First-principles data

Nb$_3$Ag$_2$ (space group Fmmm); HISS; calculated energy band gap: 0.00 eV
Ca$_2$Cu$_3$Zn (space group P6$_3$/mmc); HSE06; calculated energy band gap: 0.00 eV
zircon-type scandium orthovanadate; GW (G0W0@PBE); calculated energy band gap: 4.77 eV [observed: optical gap 3.49 eV (77 K, lowest band of the luminescence excitation spectrum)]
Ba4ZnHgO6 (space group Cc); HSE06; calculated energy band gap: 3.28 eV